Computed values

When bulk RbF (Fm-3m) is measured, the band gap is 10.3 eV. Calculations on the rock-salt RbF(001) surface (Fm-3m, cubic) (14.4 Å film) with PBE yield a calculated VBM–CBM gap of 4.86 eV. Calculations on the (100) surface of BaTe3 (P-421m) (4.0 Å film) with PBE yield a calculated minimum direct band gap of 0.833 eV.